Benchmark for NdCoO3 (Pm-3m)

Lattice constant a: calculated: DFT-PBEsol 3.713 Å | expt.: 3.777 Å (perovskite); 3.77 Å (diffraction)
Volume: calculated: DFT-PBEsol 10.24 Å³/atom; PET-OMat-S (machine-learned potential) 10.88 Å³/atom | expt.: 10.72 Å³/atom (diffraction)